| Crystal | Symmetry | System | Method | Theoretical energy band gap [eV] | lab value |
|---|---|---|---|---|---|
| HfRuWN3 | No. 107 | - | LDA | 0.00 | - |
| LaYO3 | P3m1 | - | HSE06 | 5.50 | - |
| cubic perovskite calcium tin oxide | - | - | GW (G0W0@PBE) | 2.83 | CaSnO3 (Pnma): optical gap 4.44 eV (at an unstated temperature) |
| WMoO2S2 | P-6m2 | at 4 GPa | rSCAN | 0.00 | - |